Simulation summary

At the PET-OMat-S (machine-learned potential) level, Cr4Mo [No. 166] shows an average volume per atom of 12.5 Å³/atom. According to DFT-r2SCAN, Sc4CoAu2Ga [No. 166] has an average volume per atom of 18.2 Å³/atom. At the SevenNet-0 (machine-learned potential) level, InBi2 [No. 191] shows an average volume per atom of 31.3 Å³/atom. According to HSE06+D3, CO2 [No. 167] (under 1 GPa) has an average volume per atom of 13.7 Å³/atom. Experimentally, CO2 (Pa-3) at ambient pressure has a volume of 14.82 Å³/atom (150 K, diffraction).